With r2SCAN+rVV10, we obtain for germanium (Ge) [P6_122, #178] a volume of 24 Å^3/atom. Measurements on Ge (Fd-3m) find a volume of 22.63 Å³/atom (298 K, diffraction).

Calculations on BaSr11Fe8O24 (0 0 1) [C2/m, #12] with r2SCAN+U yield an E_surf of 0.8 J m⁻².

With DFT (r2SCAN), we obtain for the (10-11) surface of ZrGe2 [P6222] an E_surf of 1.1 J m⁻².

Calculations on Ta2ZnN [P-3m1, #164] with DFT (r2SCAN) yield a volume of 14 Å^3/atom.

Calculations on AgBeAlTe3 [Cm, #8] with hybrid DFT (HSE06) yield a theoretical smallest direct band-gap energy E_g,dir of 1.99 eV and a theoretical energy gap including spin-orbit interaction of 1.86 eV.

Calculations on Y2HfN2 [P6_3/mmc, #194] with DFT (r2SCAN) yield a volume of 17 Å^3/atom.

With DFT (r2SCAN), we obtain for antiperovskite Mn3NiN [Pm-3m] a density ρ of 6.75 g cm⁻³, an E_hull (compound itself excluded from the hull) of 53 meV/atom, a cohesion energy of 4.19 eV per atom and a density of states at the Fermi energy of 0.56 per eV per atom.

Calculations on Mg4Zr4Ta2Mo6In2C9 (0 0 1) [C2/m, #12] with the study of adsorption in HSE06+D4 (starting from r2SCAN's structures) yield a carbon adsorption energy E_ads at the HSE06-D4 level of 4.19 eV, an oxygen adsorption energy E_ads at the HSE06-D4 level of -0.68 eV and a difference in adsorption energies ΔE_ads(C) − ΔE_ads(O) from D4-corrected HSE06 of 4.86 eV.

With r2SCAN+U, we obtain for Ti5IrO12 [I41md] a bulk modulus B of 240 GPa.

With hybrid DFT (HSE06), we obtain for BaSi4O9 [Pbcm] a theoretical smallest direct band-gap energy E_g,dir of 6.73 eV and a theoretical energy gap including spin-orbit interaction of 6.67 eV.

With G0W0@r2SCAN, we obtain for Cs6ZrTeF8 [Fm-3m, #225] a theoretical G₀W₀ quasiparticle band gap of 4.30 eV.

Calculations on Lu15NiScTi7O40 [P1, #1] with DFT (r2SCAN) yield a bulk modulus B of 135 GPa.

With r2SCAN+D4, we obtain for antimony selenobromide (SbSeBr) [P2_1/m, #11] a net spin moment of 0.0 μB/atom.

Calculations on Rh2As [Fm-3m] with DFT (r2SCAN) yield a shear modulus of 80 GPa and a modulus of elasticity of 214 GPa.

Calculations on RhPdZnIn [F-43m, #216] with r2SCAN+rVV10 yield a theoretical bandgap of 0.0 eV.

Calculations on ZrCu2As2 [Pnma, #62] with r2SCAN+rVV10 yield an E_f of -0.5 eV per atom.

Calculations on Cs10ICl9 [P4/mmm, #123] with r2SCAN+rVV10 yield a density ρ of 4.18 g cm⁻³, an E_hull (compound itself excluded from the hull) of 9 meV/atom and a cohesion energy of 3.33 eV per atom.

With r2SCAN+rVV10, we obtain for Na5O2(OH) [Cmc2_1, #36] a net spin moment of 0.0 μB/atom.

Calculations on hessite (silver telluride) with hybrid DFT (HSE06) yield a theoretical bandgap of 0.6 eV. In experiments on it, the band gap is 0.02 eV.

Calculations on Cd2AuAlS4 (0 0 1) [I-42m, #121] with DFT (r2SCAN) yield an E_surf of 0.5 J m⁻².

Calculations on La3CuSiSe7 [P6_3, #173] with r2SCAN+rVV10 yield an E_f of -1.7 eV per atom.

With DFT (r2SCAN), we obtain for MgHgS2 [R-3m] a density ρ of 4.97 g cm⁻³, an E_hull (compound itself excluded from the hull) of 68 meV/atom and a cohesion energy of 2.91 eV per atom.

Calculations on CsAuUSe3 [Cmcm, #63] with r2SCAN+rVV10 yield an E_f of -1.3 eV per atom.

Calculations on ScNiPt2 [P4/mmm, #123] with DFT (r2SCAN) yield a maximum local magnetic moment of 0.60 μ_B, a J_s of 0.12 T, an unsigned degree of spin polarisation at E_F of 65 % and an energy of the lowest non-ferromagnetic order relative to the ferromagnetic state of 41 meV per magnetic atom.